Computed values

Experimentally, undoped Sr2SnO4 (Cmce) has an optical gap of 4.6 eV (roughly, at an unstated temperature, by optical absorption).
Q: What does PBEsol give for Rh<sub>Sr</sub> in tetragonal strontium orthostannate (Sr<sub>2</sub>SnO<sub>4</sub>) [P4<sub>2</sub>/ncm] (1/8 substitution)?
A: The calculated largest E<sub>g</sub> near the Fermi energy is 0.500 eV and the calculated HOMO-LUMO gap is 0.500 eV.

Task: estimate the HSE06 result for neutral Va<sub>Pd</sub> in hexagonal BaPdTe [P6<sub>3</sub>/mmc] (24-atom cell, μ<sub>i</sub> = μ<sub>i</sub>(pure element)) (remark: doubtful: it includes the strain energy of another functional's geometry).
Answer: E<sub>f</sub> 0.54 eV

Q: What does PBEsol give for the (010) surface plane of monoclinic Yb<sub>2</sub>OS<sub>2</sub> [P2<sub>1</sub>/c] (film 6.7 angstroms in thickness) (remark: 4f levels left out)?
A: The IP is 5.96 eV.

Q: What does r²SCAN give for Al<sub>Zn</sub> in tetragonal Cu<sub>9</sub>Zn<sub>2</sub>Ge [P4/mmm] (1/8 substitution)?
A: The a is 3.667 Å, the lattice constant c is 10.77 Å, the mean dopant–neighbour distance over the 12 closest atoms is 2.572 Å and the atomic volume change ΔΩ/Ω<sub>0</sub> is 0.132 %.

Task: estimate the r²SCAN result for monoclinic Nb<sub>4</sub>ReMo [P2/m].
Answer: mean density of states in a window of roughly ±0.4 eV centred on E<sub>F</sub> 0.597 states/eV per atom

Q: What does r2SCAN+SOC give for Cd<sub>Al</sub> in hexagonal Hf<sub>6</sub>PtAl<sub>2</sub> [P-62m] (1/6 substitution) (remark: doubtful: it includes the strain energy of another functional's geometry)?
A: The substitutional energy is 1.36 eV.

Q: What does r²SCAN give for Pd<sub>Pt</sub> (next to 3 Ca, 3 In, 1 La and 4 Pt) in hexagonal CaLaPt<sub>4</sub>In<sub>2</sub> [P-6m2] (1/16 substitution)?
A: The substitutional energy is 0.16 eV.

Q: What does r²SCAN give for monoclinic In<sub>8</sub>P<sub>3</sub>AsSb<sub>4</sub> [Pm]?
A: The a is 7.684 Å, the length of lattice vector b is 4.427 Å and the lattice constant c is 14.68 Å.

As measured, Ni0.75Pd0.25 (alloy, Fm-3m) has a saturation moment per atom of 0.59 μB.
Q: What does HSE06 give for monoclinic PdNi<sub>3</sub> [C2/m] (remark: doubtful: the cells may be in different spin or electronic states, so their differences needn't come from the stated change)?
A: The magnetic moment is 0.76 μB per atom.

Experiment gives SrCuSeF (P4/nmm) a band gap of 2.8 eV (film, UV-vis-NIR optical transmission).
Task: estimate the SOGGA result for the (100) surface plane of tetragonal SrCuSeF [P4/nmm] (film 6.0 angstroms in thickness).
Answer: calculated lowest direct band-gap energy E<sub>dir</sub> 0.838 eV

Q: What does PBEsol give for the (010) surface plane of orthorhombic Ta<sub>3</sub>O<sub>7</sub>F [Cmmm] (film 16.0 angstroms in thickness)?
A: The electron affinity χ is 3.31 eV.

Task: estimate the HSE06 result for the (11-20) surface plane of trigonal ordered In<sub>0.25</sub>Al<sub>0.75</sub>As [P3m1] (film 4.1 angstroms in thickness).
Answer: average nearest-neighbor distance ⟨d<sub>NN</sub>⟩ 2.420 Å, separation of the film's two opposite outermost atomic planes 2.823 Å and shortest nearest-neighbor distance 2.390 Å

Task: estimate the r2SCAN+rVV10 result for Cr substituting for Al in Pt3Al [I4/mcm] (1 in 8).
Answer: substitutional energy 2.06 eV

Task: estimate the rVV10 result for monoclinic SrPb<sub>2</sub>I<sub>2</sub>Br<sub>4</sub> [Pm].
Answer: V/N 38.4 Å^3/atom

Task: estimate the HISS+SOC result for monoclinic Sc<sub>8</sub>Ir<sub>2</sub>CuAu<sub>3</sub>In<sub>2</sub> [Pm] (remark: doubtful: it includes the strain energy of another functional's geometry).
Answer: mixing energy relative to Sc<sub>4</sub>IrCu<sub>2</sub>In and Sc<sub>4</sub>IrAu<sub>2</sub>In in the R-3m structure 0.253 meV per atom

Task: estimate the HSE06 result for Ge substituting for C in rhombohedral graphite (C) [R-3m] (1 in 64).
Answer: calculated HOMO-LUMO gap 0.029 eV

Q: What does HSE06 give for neutral Va<sub>Te</sub> (site 1 of 6) in monoclinic Mg<sub>2</sub>Cd<sub>5</sub>STe<sub>6</sub> [Cm] (28-atom cell, μ<sub>i</sub> = μ<sub>i</sub>(pure element)) (remark: doubtful: it includes the strain energy of another functional's geometry)?
A: The E<sub>f</sub> is 3.01 eV.

Task: estimate the M05-2X result for triclinic Cu<sub>2</sub>HgSiS<sub>2</sub>TeSe [P1].
Answer: calculated VBM–CBM gap 3.65 eV

Task: estimate the MACE-MPA-0 (machine-learned potential) result for the (100) surface plane of tetragonal CdHg<sub>4</sub>Se<sub>2</sub>Te<sub>3</sub> [I-4m2] (film 9.0 angstroms in thickness).
Answer: surface energy γ 0.10 J/m^2

Task: estimate the PET-OMat-S (machine-learned potential) result for Au<sub>Ag</sub> in tetragonal AgGa<sub>2</sub>Se<sub>4</sub> [P-42m] (1/4 substitution).
Answer: substitutional energy 0.22 eV

Q: What does BEEF-vdW give for the (0001) surface of CoAl3 [P63/mmc] (3.7 Å film)?
A: The magnetic moment is 0.15 μB per atom.

Task: estimate the r²SCAN result for a neutral Ag vacancy (site 5 of 5) in Ag12Zn3Ga [P4/mmm] (32-atom cell).
Answer: mean radial shift ⟨Δr⟩ of the defect's first neighbours (negative if inward) -0.054 Å and maximum host-atom displacement Δr<sub>max</sub> 0.126 Å

Q: What does PBEsol give for monoclinic Zn<sub>2</sub>ZrSn<sub>3</sub>O<sub>10</sub> [Cm]?
A: The Debye temperature Θ<sub>D</sub> from the average sound velocity is 422.2 K.

Task: estimate the PBEsol result for Al substituting for Pd in TaPd2 [Immm] (1 in 18).
Answer: mean density of states in a window of roughly ±0.4 eV centred on E<sub>F</sub> 0.548 states/eV per atom